Volume: calculated and measured

Ga3Cl7 (Pna21). Calculations give 26.38 Å³/atom with r2SCAN+rVV10. In the lab it is 27.80 Å³/atom (diffraction).

δ-GaSe (P63mc). Calculations give 23.75 Å³/atom with LDA, 24.8 Å³/atom with SevenNet-0+D3(BJ) (machine-learned potential), 23.83 Å³/atom with CHGNet 0.3.0+D3(BJ) (machine-learned potential), 24.41 Å³/atom with vdW-DF-C09 and 23.69 Å³/atom with HSE06+D3. Measurements give 24.41 Å³/atom (diffraction).

SrVO2(SeO3)F (Pbca). Calculations give 14.1 Å³/atom with r²SCAN. Experiment gives 14.10 Å³/atom (293 K, diffraction).

MoCo2B4 (Immm). Calculations give 8.238 Å³/atom with GGA-PBE, 8.042 Å³/atom with GGA-PBEsol, 7.863 Å³/atom with LDA, 7.969 Å³/atom with HSE and 8.102 Å³/atom with r²SCAN. In the lab it is 8.34 Å³/atom (diffraction).